Computed values

Al₃InAs₂Sb₂ [R3m, No. 160], at 1.5 gigapascals | r2SCAN (remark: without LO-TO splitting) | top zone-centre optical mode 376 1/cm
CoCr2SnO6 [R3] | TASK (remark: doubtful) | m_h* (harmonic average over directions) 8.642 m0
CuC₂NH₂Br [P-1, No. 2], ε_biax = +2.4% in the (010) plane | HSE06+D3(BJ) | theoretical E_g (direct) 2.467 eV
AlZn₂AgS₄ [I-42m, No. 121] | r2SCAN | crystal density 4.012 g cm⁻³ | average nearest-neighbor distance ⟨d_NN⟩ 2.314 Å | unit-cell edge length a 5.538 Å | c-axis lattice parameter 10.63 Å | avg. distance from S to its 4 NNs 2.370 Å
CaPdAs [P-6m2] | rMS-RPBEl | atomic volume 22.0 Å3/atom
CuLaS₂ [R-3m, No. 166] | PET-MAD-S 1.6 (machine-learned potential) | E_form -1.55 eV per atom
AlB2P3 [P3m1] | HSE06 | lowest q = 0 optical phonon frequency ν_opt (minus sign if imaginary) 122.2 1/cm
Cu₃InO₂ [R-3m, No. 166] | r2SCAN (remark: without LO-TO splitting) | top zone-centre optical mode 620 1/cm
MoZnN₂ [P6₃/mmc, No. 194], ε_biax = -0.5% in the (0001) plane | HSE12 | theoretical band-gap energy 1.22 eV
VAlO₄ [P2/c, No. 13] | HSE06 | theoretical E_g (direct) 2.858 eV
InCuNiNb [F-43m, No. 216] | LDA | theoretical band-gap energy 0.00 eV
PbPdF₆ [R-3, No. 148], ε_biax = -2% in the (0001) plane | PBEsol (remark: without LO-TO splitting) | top zone-centre optical mode 550 1/cm
Ti₄C [Pm-3m, No. 221] | HISS | mean density of states in a window of roughly ±0.4 eV centred on E_F 1.028 states/eV per atom | largest normal-mode wavenumber at the simulation cell's Brillouin-zone center 631.8 1/cm
hexagonal MoP, ε_[1-100] = +0.8%, uniaxial | PET-MAD-S 1.6 (machine-learned potential) (remark: without LO-TO splitting) | top zone-centre optical mode 368 1/cm [expt.: unstrained MoP (P-6m2): highest zone-centre phonon = 409 cm⁻¹ (single crystal, Raman at room temperature)]
2H-SnS₂, ε_biax = -0.8% in the (10-10) plane | CHGNet 0.3.0+D3(BJ) (machine-learned potential) (remark: without LO-TO splitting) | top zone-centre optical mode 274 1/cm [expt.: unstrained SnS2 (P-3m1): highest zone-centre phonon = 339 cm⁻¹ (single crystal, room-temperature far-infrared reflectivity)]
SrS₃ [Aea2, No. 41] | r2SCAN+D3(BJ) | theoretical E_g (direct) 1.287 eV
Rb2AuBi [Cmcm] | r2SCAN | atomic volume 39.8 Å3/atom
NiTe [R-3m] | rVV10 (remark: without LO-TO splitting) | top zone-centre optical mode 228 1/cm
VLiNaKTe₄ [I-4, No. 82] | LDA | theoretical band-gap energy 0.24 eV
Cs2RbAlF6 [R-3], on the lattice of Cs2RbRhF6 | SCAN+rVV10 | theoretical E_g (direct) 7.215 eV
SnLa₄Se₃ [I4/mmm, No. 139] | r2SCAN | lowest q = 0 optical phonon frequency ν_opt (minus sign if imaginary) 68.06 1/cm
hexagonal La₂O₃ [P-3m1, No. 164] | r2SCAN | unit-cell edge length a 3.935 Å | c-axis lattice parameter 6.126 Å | crystal density 6.585 g cm⁻³ | average nearest-neighbor distance ⟨d_NN⟩ 2.438 Å | d_min(O–first shell) 2.366 Å | longest O bond length in the first coordination shell 2.727 Å [expt.: a = 3.937, c = 6.13 Å (hexagonal), density = 6.51 g/cm³ (hexagonal, X-ray)]
RbYTe2 [R-3m] | PET-OMat-S (machine-learned potential) | E_form -1.41 eV per atom
SrLa2Se4 [Fd-3m] | r2SCAN | theoretical E_g (direct) 2.779 eV
ZrNbV4 [F-43m], +0.5% uniaxial strain along [111] | PBEsol (remark: without LO-TO splitting) | top zone-centre optical mode 310 1/cm
Al₂ZnSe₄ [P-42m, No. 111] | PBEsol | theoretical band-gap energy 2.06 eV [expt.: Al2ZnSe4 (I-4): band gap = 3.52 eV (13 K, optical energy gap)]
VKCl₆ [F-43m, No. 216] | HSE06 | E_form -1.31 eV per atom
SnCdS₂ [C2/m, No. 12], ε_biax = -2.4% in the (001) plane | r2SCAN | unit-cell edge length a 12.86 Å | cell parameter along the b axis 3.896 Å | c-axis lattice parameter 7.097 Å | crystal density 5.603 g cm⁻³ | average nearest-neighbor distance ⟨d_NN⟩ 2.725 Å | d_min(Sn–first shell) 2.788 Å
MgCN2 [R-3m] | LDA | ε_∞ (isotropic average) 3.363 | mean long-wavelength refractive index 1.834 | birefringence Δn (n_e − n_o) 0.541
ordered Ge₀.₇₅Si₀.₂₅ [P3m1, No. 156], ε_biax = +1% in the (0001) plane | r2SCAN | strain perpendicular to the (0001) plane -0.239 %
ordered Ga₀.₅Al₀.₅As [I-42d, No. 122], keeping the GaAlP₂ lattice | HSEsol | theoretical band-gap energy 1.80 eV
SrK2S2 [P-3m1] | LDA | E_form -1.55 eV per atom